- Ac2SeTeH2 (P-3m1): PBEsol volume 22.7 Å³/atom
- NbLaPO (P4/nmm): SevenNet-l3i5 (machine-learned potential) volume 19.2 Å³/atom
- In3NSb2 (I-4m2): PET-OMat-S (machine-learned potential) volume 28.3 Å³/atom
- Ag2YBa (P4/mmm): PET-OMAD-S (machine-learned potential) volume 27.0 Å³/atom
- CaYS2 (C2/m): r2SCAN+SOC volume 21.9 Å³/atom
- SrCd2 (Imma): r2SCAN+D3(BJ)-ATM volume 28.4 Å³/atom; vs lab value: volume = 28.46 Å³/atom (diffraction)
- Pb3SnNb2 (Fdd2): PBEsol volume 23.2 Å³/atom
- Ga2Pd4LaCa (P-6m2): PBEsol volume 19.4 Å³/atom
- Ni3Si4 (C2/m): MACE-MPA-0 (machine-learned potential) volume 12.9 Å³/atom
- ordered LaTe0.25Se0.5S1.25 (P1): GAM volume 26.8 Å³/atom
- GaPTe2Se2 (P1): r²SCAN volume 30.5 Å³/atom
- IrRuSc2 (Fm-3m): r2SCAN+SOC volume 16.4 Å³/atom
- RhKS2 (C2/m): r²SCAN volume 20.2 Å³/atom
- FePt3Au2 (C2/m): EAM (force field) volume 14.8 Å³/atom
- L-Mg2NF: PBEsol volume 10.9 Å³/atom; vs lab value: volume = 11.00 Å³/atom (diffraction)
- Lu2Na2SO3 (C2): PBEsol (remark: doubtful: the cell's symmetry or starting geometry may have kept it from a lower structure) volume 15.2 Å³/atom
- SnPbCd8Se2Te8 (Cmmm): r²SCAN volume 28.1 Å³/atom
- ZrTi3O (Pm-3m): r²SCAN volume 15.3 Å³/atom
- Tl2Te3 (C2/c): MACE-MPA-0 (machine-learned potential) volume 35.5 Å³/atom; vs lab value: Tl2Te3 (Cc): volume = 32.91 Å³/atom (diffraction)
- ordered Ti2CGe0.5Sn0.5 (P-6m2): PBEsol volume 13.8 Å³/atom
- CdV2Br6 (C2/m): HSE06+D3 (remark: not the ground state) volume 27.8 Å³/atom
- ordered ZnSi0.75Ge0.25O3 (R3): MACE-MPA-0 (machine-learned potential) volume 9.0 Å³/atom
- Rb2PdH4 (P42/mnm): mBEEF volume 21.9 Å³/atom; vs lab value: volume = 20.60 Å³/atom (diffraction)
- ordered SiSe0.75S0.25 (P1): r2SCAN+rVV10 volume 23.9 Å³/atom